Computed values

formula, symmetry, system, functional, result, measured
hexagonal tantalum(IV) telluride, No. 194, -, PBE+D3(BJ), lattice constant a 3.649 Å; lattice constant c 26.30 Å; density 9.552 g/cm³; mean distance to the nearest neighbour 2.786 Å; mean spacing of the layers 6.576 Å, "TaTe2 (monoclinic, C2/m): density = 9.16 g/cm³"
YCoO3, R-3c, -, LDA, lattice constant a 5.282 Å; lattice constant c 12.00 Å; density 6.730 g/cm³; mean distance to the nearest neighbour 1.941 Å; shortest distance between two atoms 1.879 Å, -
tetragonal Zr3VN4, No. 123, "Mo substituting for vanadium, sublattice concentration 1/4", PBE, lattice constant a 4.525 Å; lattice constant c 4.528 Å; mean distance from the doped site to its 6 nearest neighbours 2.322 Å; change in volume per atom 0.121 %, -
orthorhombic Sc2InN3, No. 71, -, PBE, lattice constant a 3.251 Å; lattice constant b 4.584 Å; lattice constant c 9.680 Å; density 5.681 g/cm³; mean distance to the nearest neighbour 2.245 Å; shortest distance between two atoms 2.221 Å, -
rhombohedral Ga3Al2As5, No. 160, -, PBE, lattice constant a 4.071 Å; lattice constant c 49.81 Å; density 4.445 g/cm³; mean distance to the nearest neighbour 2.489 Å; shortest distance between two atoms 2.484 Å, -
Ge7C, P-43m, -, PBE, lattice constant a 5.486 Å, -
rhombohedral MgPbSSe, No. 160, -, PBE, lattice constant a 4.036 Å; lattice constant c 20.30 Å; density 5.961 g/cm³; mean distance to the nearest neighbour 2.796 Å; shortest distance between two atoms 2.669 Å, -
orthorhombic TiTaSi2, No. 71, -, PBE, lattice constant a 3.571 Å; lattice constant b 4.553 Å; lattice constant c 7.520 Å; density 7.740 g/cm³; mean distance to the nearest neighbour 2.580 Å; shortest distance between two atoms 2.566 Å, -
tetragonal Nb2Cr2CN, No. 99, -, r2SCAN, lattice constant a 3.048 Å; lattice constant c 7.288 Å, -
monoclinic NiBi2, No. 12, -, PBE, lattice constant a 13.04 Å; lattice constant b 4.098 Å; lattice constant c 5.554 Å; density 10.86 g/cm³; mean distance to the nearest neighbour 2.713 Å; β of the conventional cell 100.7 °, -
FeB-type hafnium monosilicide, No. 62, -, PBE, lattice constant a 6.913 Å; lattice constant b 3.798 Å; lattice constant c 5.254 Å, "a = 6.889, b = 3.772, c = 5.223 Å (diffraction, on the paper's own axes)"
cubic Hf4CN3, No. 221, "Zr substituting for Hf (next to 2 C and 4 N), sublattice concentration 1/16", r2SCAN, lattice constant a 4.546 Å; mean distance from the doped site to its 6 nearest neighbours 2.303 Å; change in volume per atom 0.331 %, -
trigonal HgZnTe2, No. 156, "As substituting for Te (next to 1 Hg and 3 Zn), sublattice concentration 1/18", PBEsol, lattice constant a 4.392 Å; lattice constant c 7.328 Å; mean distance from the doped site to its 4 nearest neighbours 2.457 Å; change in volume per atom -1.938 %, -
Al2Cu, P-3m1, "Zn substituting for Al, 12.5% Zn", r2SCAN, lattice constant a 2.804 Å; lattice constant c 6.221 Å; mean distance from the doped site to its 12 nearest neighbours 2.738 Å; change in volume per atom -0.913 %, -
monoclinic SnSi4Ge5, No. 8, "As substituting for Ge (next to 4 Si), sublattice concentration 1/15", PBEsol, lattice constant a 6.904 Å; lattice constant c 4.018 Å; mean distance from the doped site to its 4 nearest neighbours 2.455 Å; change in volume per atom 0.061 %, -
orthorhombic Cd2Zn2S3Se, No. 25, -, LDA, lattice constant a 3.912 Å; lattice constant b 3.936 Å; lattice constant c 11.29 Å, -